compound; space group; case; method; remark; result; measured
hexagonal Ta5P6; P63/mcm; -; PBE; -; density of states within about 0.4 eV of the Fermi level 0.393 states/eV per atom; -
monoclinic Cd4P6ICl; C2; -; PBE; -; formation energy -0.32 eV/atom; -
hexagonal VLiNCl; P-6m2; -; PET-OMat-S (machine-learned potential); -; formation energy -0.73 eV/atom; -
monoclinic Al2Ga2N3P; Pm; -; PET-MAD-S 1.6 (machine-learned potential); -; lowest optical phonon at the zone centre (negative if imaginary) 125.2 cm⁻¹; -
tetragonal MnBaSb2; I4/mmm; +1.5% uniaxial strain along [110], other dimensions held; PBEsol; -; "largest spin moment on one atom 3.645 μB; energy relative to the unstrained cell 1.711 meV/atom; uniaxial stress, positive in tension 1.283 GPa"; MnBaSb2 (I4/mmm): ordered moment = 3.95 μB (for Mn, at 4 K, by neutron diffraction, on a single crystal)
orthorhombic Ti2ZrBa3O9; Pmm2; +3.6% biaxial strain in the (001) plane; LDA; doubtful; hole mass (harmonic mean over directions) 1.285 m_e; -
cubic ordered Zn0.25Cd0.75Se; P-43m; -; HSE06; -; theoretical smallest direct gap 1.621 eV; -
monoclinic ordered Mg0.125Zn0.875O; Pm; -; HSE06@PBE; -; theoretical smallest direct gap 2.819 eV; -
orthorhombic TaTiSiGe; Pmmm; +1.5% biaxial strain in the (001) plane; PBEsol; -; volume 15.7 Å³/atom; -
RuNi3N; C2/m; -; PET-OMat-S (machine-learned potential); -; "shear modulus (Hill average) 60.51 GPa; Young's modulus (Hill average) 165.6 GPa"; -
hexagonal ordered Si0.5Ge0.5; P63mc; on the lattice of SiSn; MACE-MPA-0 (machine-learned potential); -; bulk modulus 26 GPa; -
Sn2Ge3Se5; C2/m; -; PBE; -; volume 24.8 Å³/atom; -